Simulation summary

tetragonal spinel lithium zinc niobate was studied in revPBE, where its V/N equals 11.7 Å³ per atom. As measured, LiZnNbO4 (P4322) has a volume of 11.09 Å³/atom (diffraction).

Within optB88-vdW, RbCuZrSe3 in Cmcm is found to have a V/N of 25.4 Å³ per atom.

TiFe in Pm-3m, #221 was studied in optB88-vdW, where its V/N equals 12.7 Å³ per atom. When it is measured, the volume is 13.18 Å³/atom (diffraction).

Within r²SCAN, CsCl-type CsAu in Pm-3m is found to have a V/N of 39.0 Å³ per atom. Experiment gives it a volume of 38.60 Å³/atom (293 K, diffraction).

Within r2SCANh, zinc-blende CdSe in F-43m is found to have a V/N of 28.7 Å³ per atom. Measurements on CdSe (P63mc) find a volume of 28.05 Å³/atom (diffraction).

NaClO3 in P213 was studied in RPBE, where its V/N equals 16.6 Å³ per atom. As measured, NaClO3 (P213) has a volume of 14.05 Å³/atom (diffraction).

C14 CaMg2 was studied in vdW-DF3-opt2, where its V/N equals 27.6 Å³ per atom. In the lab, it shows a volume of 28.74 Å³/atom (293 K, diffraction).

Within rVV10, CdI2-type cobalt(II) bromide is found to have a V/N of 24.6 Å³ per atom.